DFT results

## Pb4SiGe3 in R3m
v2-sregTM results
density of states within about 0.2 eV of the Fermi level: 0.382 states/eV per atom

## 2H-copper aluminum oxide, -3.6% biaxial strain in the (11-20) plane, other dimensions held
rigid-ion Morse (force field) results
energy relative to the unstrained cell: 54.38 meV/atom
mean in-plane stress, positive in tension: -27.41 GPa

## LaPdGa in P-6m2
HSE06 results
remark: without LO-TO splitting
highest zone-center phonon: 183 cm-1

## monoclinic silicon arsenide
HSE06+D3(BJ) results
volume: 21.2 Å³/atom

## BaPdLiGa in R3m, on the lattice of BaPdCuGa
r2SCAN results
lowest optical phonon at the zone centre (negative if imaginary): 41.35 cm⁻¹

## Mo<sub>2</sub>W<sub>3</sub>N<sub>5</sub> in P-6m2
LDA results
density of states within about 0.2 eV of the Fermi level: 0.569 states/eV per atom

## HfNbAsP in P6<sub>3</sub>mc
PBEsol+DMFT results
largest lasting moment of a d shell in the paramagnet: 0.109 μB
largest instantaneous moment of a d shell: 1.744 μB
mass enhancement of the quasiparticles: 1.087

## CsRbGeBr4 in I4mm
PET-MAD-S 1.6 (machine-learned potential) results
volume: 37.9 Å³/atom

## Ca<sub>2</sub>PtH<sub>4</sub> in I4/mmm
B3PW91 results
calculated band gap: 1.01 eV

## NaLiSe in F-43m
PBEsol+SOC results
electron effective mass: 0.25 m_e

## Sr4As2HBr in R-3m
DD-PBE0 results
calculated band gap: 2.45 eV

## stannite Cu2CoSiS4
HISS results
remark: not the ground state
volume: 18.0 Å³/atom
experimental value: volume = 17.87 Å³/atom (diffraction)